Calculated properties

With DFT (r2SCAN), we obtain for CdO in Fm3̄m, no. 225 (-1.2% biaxial strain in the (001) plane) (remark: without LO-TO splitting) a top optical phonon of 296 cm⁻¹. As measured, unstrained CdO (rocksalt, Fm-3m) has a highest zone-centre phonon of 262 cm⁻¹ (infrared measurements).
Calculations on CaCdAsH in P6₃mc, no. 186 (+1.5% uniaxial strain along [11-20], other dimensions held) with DFT (PBEsol) (remark: without LO-TO splitting) yield a top optical phonon of 1321 cm⁻¹.
With DFT (PBEsol), we obtain for RbMgBi in P4/nmm, no. 129 (-1.5% biaxial strain in the (110) plane) (remark: without LO-TO splitting) a top optical phonon of 246 cm⁻¹.
With GFN1-xTB (tight binding), we obtain for Ga₅PAs₄ in I4̄m2, no. 119 (on the lattice of In5PAs4) (remark: without LO-TO splitting) a top optical phonon of 253 cm⁻¹.
With DFT (LDA), we obtain for Hg3SSeTe in Cm (remark: without LO-TO splitting) a top optical phonon of 259 cm⁻¹.
Calculations on Ca₂Pb₃Bi₂O₂ in P4̄m2, no. 115 with DFT (r2SCAN) (remark: without LO-TO splitting) yield a top optical phonon of 318 cm⁻¹.
Calculations on In₂Al₂N₃As in Pmm2, no. 25 with DFT (r2SCAN) (remark: without LO-TO splitting) yield a top optical phonon of 613 cm⁻¹.
With DFT (PBEsol), we obtain for VMnGa in I4mm, no. 107 (+1.5% uniaxial strain along [001]) (remark: without LO-TO splitting) a top optical phonon of 346 cm⁻¹.